Calculated properties

PBEsol gives CuAu-I-type MnPt (ε_biax = +3% in the (100) plane) a largest spin moment on one atom of 3.625 μB, an energy relative to the unstrained cell of 31.31 meV/atom and a mean in-plane stress, positive in tension of 11.49 GPa. As measured, unstrained MnPt (P4/mmm) has an ordered moment of 4.3 μB (powder, for Mn, 295 K, neutron diffraction).
LAK predicts that Al2CoO8Se in Cmmm has a largest spin moment on one atom of 0.741 μB.
PBEsol gives Ca3NiTiO6 in R-3c a largest spin moment on one atom of 1.453 μB.
r²SCAN predicts that CdMnS2 in R3m (remark: not the ground state; doubtful: two programs disagree under PBEsol) has a largest spin moment on one atom of 4.438 μB.
HISS predicts that F6NaRbRh in P312 has a largest spin moment on one atom of 0.726 μB.
PBEsol gives Cr2O6ScV in R3 (remark: not the ground state) a largest spin moment on one atom of 2.885 μB.
PBEsol predicts that Cr2N4NbTi in Cm (remark: doubtful: the cell's symmetry or starting geometry may have kept it from a lower structure) has a largest spin moment on one atom of 2.058 μB.
r²SCAN+rVV10 gives ordered MoBr3.5Cl0.5 in Cm a largest spin moment on one atom of 0.795 μB.
HSE06+D3(BJ) gives Pt2S10SnV2 in Cm (in the unit cell of V2SnPt2Se10) a largest spin moment on one atom of 1.730 μB.
TASK gives La2NiO12Sr2W2 in R-3m a largest spin moment on one atom of 1.673 μB. As measured, La2NiO12Sr2W2 (R-3) has an ordered moment of 1.84 μB (for Ni, 1.7 K, neutron powder diffraction).
HSEsol predicts that AlCl6Ni in C2/m has a largest spin moment on one atom of 0.919 μB.
r²SCAN gives BaF6Re in R-3m a largest spin moment on one atom of 1.768 μB.
PBEsol+SOC predicts that Co2In2Pd3 in C2/m (ε_biax = -3% in the (100) plane) has a largest spin moment on one atom of 1.460 μB and a largest orbital moment on one atom, in size of 0.083 μB.
r²SCAN gives F6MgV in Cm a largest spin moment on one atom of 0.858 μB and an energy relative to the C2/m order with 100% unlike pairs of 78.82 meV/atom.
BLYP predicts that CrRuP in Pnma has a largest spin moment on one atom of 2.554 μB.
PBEsol+SOC gives tetragonal ClErO a largest spin moment on one atom of 2.710 μB and a largest orbital moment on one atom, in size of 4.093 μB.
r²SCAN gives Ge2MnSSe2 in Imm2 a largest spin moment on one atom of 4.424 μB.
HSE06 predicts that CuGdSTe in R-3m (uniaxial strain ∥ [0001]: +1%, transverse dimensions constant) has a largest spin moment on one atom of 6.871 μB.
r²SCAN-L gives ScNiNO in Pmmm a largest spin moment on one atom of 1.372 μB.
HSE06 gives GdLiS2 in R-3m (in the unit cell of GdInS2) a largest spin moment on one atom of 6.866 μB.
HSE06 gives Eu2N2O2Si in P-3m1 (pressure: 2 GPa) a largest spin moment on one atom of 5.904 μB.
PBEsol predicts that FeMn2MoO6 in R3 (remark: doubtful: the run may have ended in a false, metastable or unconverged electronic or spin state) has a largest spin moment on one atom of 3.692 μB. Experimentally, it has an ordered moment of 3.8 μB (for Mn, 10 K, powder neutron diffraction).
r²SCAN predicts that Cu4MnSi2S7 in C2 has a largest spin moment on one atom of 4.303 μB.
LDA gives BaF6NaV in P312 (ε_biax = -0.5% in the (0001) plane) a largest spin moment on one atom of 1.709 μB, an energy relative to the unstrained cell of 0.148 meV/atom and a mean in-plane stress, positive in tension of -0.315 GPa.